InFe4BaO7 in P2_1 by r²SCAN+U => K/G 3.18, longitudinal sound velocity 5.57 km s⁻¹, v_t 2.62 km s⁻¹, average sound velocity 2.95 km s⁻¹, Debye temperature 370 K, κ_min 1.1 W/(m·K)
Sc2Te3 in Fdd2 by r²SCAN+rVV10 => K/G 1.63, longitudinal sound velocity 3.57 km s⁻¹, v_t 2.07 km s⁻¹, average sound velocity 2.30 km s⁻¹, Debye temperature 219 K, κ_min 0.44 W/(m·K)
Cu3Ti2Nb2O12 in C2/m by r2SCAN => K/G 2.06, longitudinal sound velocity 8.38 km s⁻¹, v_t 4.55 km s⁻¹, average sound velocity 5.07 km s⁻¹, Debye temperature 683 K, κ_min 2.0 W/(m·K)
AlYO3 in Cmcm by r2SCAN => K/G 1.97, longitudinal sound velocity 7.02 km s⁻¹, v_t 3.87 km s⁻¹, average sound velocity 4.31 km s⁻¹, Debye temperature 548 K, κ_min 1.5 W/(m·K) [measured: AlYO3 (Pnma): longitudinal speed of sound 8.13 km/s (at room temperature, from the elastic moduli and density); AlYO3 (perovskite structure, Pnma): transverse speed of sound 4.57 km/s (polycrystal)]
NbZrB2 in Amm2 by r2SCAN (remark: metallic, and in good metals electrons carry most of the heat) => K/G 1.27, longitudinal sound velocity 8.09 km s⁻¹, v_t 5.02 km s⁻¹, average sound velocity 5.54 km s⁻¹, Debye temperature 711 K, κ_min 1.9 W/(m·K)
CuYSrTe3 in Cmcm by r²SCAN+rVV10 => K/G 3.42, longitudinal sound velocity 3.21 km s⁻¹, v_t 1.47 km s⁻¹, average sound velocity 1.66 km s⁻¹, Debye temperature 160 K, κ_min 0.36 W/(m·K)
Cu3LaSi in I4mm by r2SCAN (remark: metallic, and in good metals electrons carry most of the heat) => K/G 5.81, longitudinal sound velocity 4.28 km s⁻¹, v_t 1.60 km s⁻¹, average sound velocity 1.82 km s⁻¹, Debye temperature 210 K, κ_min 0.63 W/(m·K)
CuV2Sb3 in P-4m2 by r2SCAN (remark: metallic, and in good metals electrons carry most of the heat) => K/G 1.54, longitudinal sound velocity 5.06 km s⁻¹, v_t 2.98 km s⁻¹, average sound velocity 3.30 km s⁻¹, Debye temperature 372 K, κ_min 0.88 W/(m·K)
ZnPd4Sc2Ca in R-3m by r2SCAN (remark: metallic, and in good metals electrons carry most of the heat) => K/G 2.74, longitudinal sound velocity 3.71 km s⁻¹, v_t 1.84 km s⁻¹, average sound velocity 2.06 km s⁻¹, Debye temperature 235 K, κ_min 0.60 W/(m·K)
Sr2VO4 in Pna21 by r²SCAN+U => K/G 1.91, longitudinal sound velocity 5.30 km s⁻¹, v_t 2.94 km s⁻¹, average sound velocity 3.28 km s⁻¹, Debye temperature 398 K, κ_min 1.0 W/(m·K)
Cs5FeO4 in P21/c by r²SCAN+U+rVV10 => K/G 2.55, longitudinal sound velocity 2.87 km s⁻¹, v_t 1.46 km s⁻¹, average sound velocity 1.63 km s⁻¹, Debye temperature 166 K, κ_min 0.37 W/(m·K)
GaSc4TeSe2 in P2/m by r2SCAN (remark: metallic, and in good metals electrons carry most of the heat) => K/G 1.74, longitudinal sound velocity 5.09 km s⁻¹, v_t 2.91 km s⁻¹, average sound velocity 3.23 km s⁻¹, Debye temperature 343 K, κ_min 0.77 W/(m·K)